Calculated properties

Na (Im-3m), -0.5% biaxial strain in the (110) plane by DFT-PBEsol (remark: doubtful) => V/N 36.2 Å^3/atom [measured: unstrained Na (Im-3m): volume = 39.49 Å³/atom (293 K, diffraction)]
LaCuSi (P63/mmc) by PET-MAD-S 1.6 (machine-learned potential) => V/N 21.5 Å^3/atom [measured: volume = 21.41 Å³/atom (diffraction)]